DFT results

Formula  Space group  Case  Method  Remark  Result  experiment
Zr4NbC4  I4/m  -  GGA-PBEsol  -  formation energy -0.81 eV/atom  -
Ga3B3As4Bi2  P3m1  +3% uniaxial strain along [11-20]  r²SCAN  -  energy relative to the unstrained cell 7.190 meV/atom; uniaxial stress, positive in tension 3.771 GPa  -
Ca3CdO4  R-3m  -  r²SCAN  -  density 4.500 g/cm³; mean distance to the nearest neighbour 2.386 Å; lattice constant a 3.397 Å; lattice constant c 65.70 Å; mean distance from the Ca site to its 6 nearest neighbours 2.393 Å  -
Sc6GeTe4S  C2/m  -  r²SCAN  -  calculated band gap 0.00 eV  -
Ir3Au5  P4/mmm  -  SevenNet-l3i5 (machine-learned potential)  -  lowest optical phonon at the zone centre (negative if imaginary) 21.84 cm⁻¹  -
TaS2  Pa-3  -  r2SCAN+D3(BJ)  -  volume 18.3 Å³/atom  TaS2 (Fmm2): volume = 35.06 Å³/atom (diffraction)
FeGa2  Fddd  -  LMBJ  -  calculated smallest direct gap 0.661 eV  -
Cd3SnSe2Te2  P4mm  -  MS0  -  density of states within about 0.2 eV of the Fermi level 0.235 states/eV per atom  -
ordered BaCuP0.5As0.5  P-6m2  (10-10) plane strained biaxially by +1.5%  GGA-PBEsol  -  volume 23.8 Å³/atom  -
AlSe2  P1  -  r2SCAN+D3(BJ)  -  lattice constant a 3.842 Å; lattice constant b 6.008 Å; lattice constant c 6.899 Å; density 4.151 g/cm³; mean distance to the nearest neighbour 2.371 Å; shortest distance from Al to another atom 2.317 Å  -
KAsSe3  Immm  in the KAsS3 lattice  r²SCAN  -  mean distance to the nearest neighbour 2.528 Å; mean distance from the Se site to its first shell of neighbours 2.323 Å  -
IrPtCuAl6  P4mm  -  GGA-PBEsol  -  formation energy -0.41 eV/atom  -
ScCu2Al3  P6/mmm  -  GGA-PBEsol  -  lowest optical phonon at the zone centre (negative if imaginary) 62.92 cm⁻¹  -
MgC2  C2/m  -  HSE  -  volume 12.1 Å³/atom  -
Ti3Pd5  P4/mmm  -  GGA-PBEsol  -  density of states within about 0.2 eV of the Fermi level 0.668 states/eV per atom  -
Ga2Zn2O5  P-3m1  -  TASK  doubtful  hole mass (harmonic mean over directions) 1.385 m_e  -
Cs2PdSe2  Immm  -  HLE17  -  mean electron effective mass 1.17 m_e  -
Y4Al5Zn  Amm2  under uniaxial strain of +1% in the [100] direction, other dimensions fixed  MACE-MPA-0 (machine-learned potential)  -  energy relative to the unstrained cell 0.949 meV/atom; uniaxial stress, positive in tension 1.364 GPa  -
ordered MgGeSe1.5Te1.5  Cm  (001) plane strained biaxially by +1%  r2SCAN+rVV10  -  longest distance from Se to its first shell of neighbours 3.392 Å; strain normal to the (001) plane -1.729 %  -
Y3Au2Ag3  P-62m  -  SevenNet-l3i5 (machine-learned potential)  -  volume 23.2 Å³/atom  -
YGa12  Fm-3m  -  PET-MAD-S 1.6 (machine-learned potential)  without LO-TO splitting  highest zone-center phonon frequency 315 cm-1  -
ordered In0.4Al0.6As0.2P0.8  R3m  (0001) plane strained biaxially by -1.6%  r²SCAN  -  mean electron effective mass 0.34 m_e  -
Sc3S4  I-43d  -  GGA-PBEsol  -  density of states within about 0.4 eV of the Fermi level 0.627 states/eV per atom  -
HfZrCo4  F-43m  -  HSE  -  volume 13.1 Å³/atom  -